First-principles data

La2C2O (space group C2/c, no. 15); TM; computed band gap: 0.00 eV
YAuO (space group P4/nmm), (100) surface, 3.8 Å film; hybrid DFT (HSE06); ionization potential: 5.90 eV
SnFe3 (space group P6_3/mmc, no. 194); MS-PBEl; density of states within about 0.4 eV of the Fermi level: 0.584 states/eV per atom; spin polarisation near the Fermi level: -8.72 %; largest spin moment on one atom: 2.397 μB [observed: ordered moment 2.2 μB (for Fe, saturation magnetisation)]
full-Heusler GaCo2Fe, Au substituting for Fe (AuFe), site fraction 1/8; AM05 (remark: doubtful); net spin moment of the cell: 37.22 μB
HgCd2Te3(010) slab (space group Imm2, no. 44), 20.7 Å thick film; DFT (LDA); computed band gap: 0.56 eV
Zn4HgSTe4(100) slab (space group Imm2, no. 44), 8.5 Å thick film; MACE-MPA-0 (machine-learned potential); surface energy: 0.17 J/m2
Y5AuTe4, (001) film, about 9 Å thick (on the ordered crystal's own axes), with Gd for the outermost Y; DFT (r2SCAN); magnetic moment: 2.50 μB/atom
HfP2O6F2 (space group P-3m1, no. 164); rVV10; computed smallest direct gap: 4.698 eV
SnSi7Ge8 (space group P3m1); DFT-PBEsol; bulk modulus: 76 GPa
Zn2YGe2(001) slab (space group Cmcm, no. 63), 4.0 Å thick film; hybrid DFT (HSE06) (remark: doubtful); density of states within about 0.2 eV of the Fermi level: 0.280 states/eV per atom
Al5Ni2, film with its surfaces parallel to the (001) planes, ~10 Å thick, outermost Al replaced by In; BEEF-vdW (remark: doubtful); density of states within about 0.2 eV of the Fermi level: 0.385 states/eV per atom
MgAg2Cu (space group I4/mmm), (100) surface, 4.0 Å film; DFT (r2SCAN); surface energy: 1.04 J/m2
Zr2HfCN2 (space group I4/mmm, no. 139), O substituting for C (OC), site fraction 1/5; DFT-PBEsol; substitution energy: -3.10 eV
Bi5Sn2Ba4 (space group P-1, no. 2); hybrid DFT (HSE06); density of states within about 0.4 eV of the Fermi level: 0.395 states/eV per atom
FeMoV2 (space group Fm-3m, no. 225); HISS+SOC; computed band gap: 0.00 eV
Pt3Hf2CdMg (space group Pm, no. 6); DFT (r2SCAN); mean distance from Mg to its 11 nearest neighbours: 2.951 Å; mean distance from Cd to its 11 nearest neighbours: 2.984 Å
Y8Te (space group P-62m, no. 189), neutral Xe interstitial defect (Xe_i), 27-site supercell, μ_Y at the Y-rich limit; hybrid DFT (HSE06) (remark: doubtful: it includes the strain energy of another functional's geometry); formation energy: 4.55 eV
AlIn4N5 (space group I-4m2, no. 119), C substituting for N (CN) (site 3 of 3), site fraction 1/25; DFT (r2SCAN); substitution energy: 3.59 eV
AlGaSrS4(101) slab (space group P4/nbm, no. 125), 9.2 Å thick film; DFT-PBEsol; ionization potential: 6.01 eV
Ca2YCu2 (space group P4/mbm), Co substituting for Cu, 1 in 12; DFT-PBEsol; density of states within about 0.4 eV of the Fermi level: 0.781 states/eV per atom
TaS2 (space group R-3m), Te substituting for S (site 2 of 2), 1 in 16; rVV10; density of states within about 0.4 eV of the Fermi level: 0.489 states/eV per atom
Sn2BaGe2(100) slab (space group I4/mmm, no. 139), 4.9 Å thick film; mBEEF; work function: 3.69 eV
TiNaCsO3 (space group Cmcm, no. 63), P substituting for O (PO) (6-fold site), site fraction 1/18; TM (remark: doubtful); computed widest gap near the Fermi level: 1.264 eV
Zr2Ni2Ge3 (space group P2_1/m, no. 11), Mn substituting for Ni (MnNi), site fraction 1/8; DFT (r2SCAN); lattice constant a: 3.928 Å; lattice constant b: 6.592 Å; lattice constant c: 8.745 Å; mean distance from the doped site to its 10 nearest neighbours: 2.602 Å; change in volume per atom: 0.176 %